Simulation summary

Within HSE06, CsInS₂ (space group C2/c) is found to have a calculated VBM–CBM gap of 3.51 eV.

Within DD-r2SCANH with spin-orbit coupling, TeO₂ (space group P2₁2₁2₁) is found to have a calculated VBM–CBM gap of 4.83 eV. As measured, TeO2 (amorphous) has an optical gap of 3.79 eV (UV optical absorption).

Within HSE06, RbBS₂ (space group R3m) is found to have a calculated VBM–CBM gap of 3.84 eV.

LiRhSeS (space group P3m1) was studied in HSE06, where its calculated VBM–CBM gap equals 1.68 eV.

BiSBr (space group Pnma) was studied in HSE06, where its calculated VBM–CBM gap equals 2.64 eV. Measurements on it find an optical gap of 1.96 eV (optical absorption).

Within r2SCAN+rVV10, CaB₂O₄ (space group C2) is found to have a calculated VBM–CBM gap of 5.93 eV.

Se₅S (space group C2/c) was studied in HSE06, where its calculated VBM–CBM gap equals 0.33 eV.

Within r²SCAN, KCuAu2S2 (space group P2/c) is found to have a calculated VBM–CBM gap of 1.43 eV.

Within r2SCAN+rVV10, BaSe₃ (space group P4̄2₁m) is found to have a calculated VBM–CBM gap of 1.32 eV. When it is measured, the band gap is 1.6 eV (powder, optical absorption edge).

Within r2SCAN+rVV10, KPd₂As₂ (space group C2/m) is found to have a calculated VBM–CBM gap of 0.00 eV.

NaLuTe₂ (space group R3̄m) was studied in HSE06, where its calculated VBM–CBM gap equals 1.88 eV.

LiZn₄P₃ (space group Cm) was studied in HSE06, where its calculated VBM–CBM gap equals 1.02 eV.

Within DD-RSH-CAM with spin-orbit coupling, NaCaIBr₂ (space group C2/m) is found to have a calculated VBM–CBM gap of 6.83 eV.

Within HSE06, SrTaF7 (space group P21/m) is found to have a calculated VBM–CBM gap of 7.89 eV.

AuAlGeSe4 (space group C2) was studied in r²SCAN, where its calculated VBM–CBM gap equals 1.50 eV.

Within r²SCAN, LiTeF₅ (space group C2) is found to have a calculated VBM–CBM gap of 6.04 eV.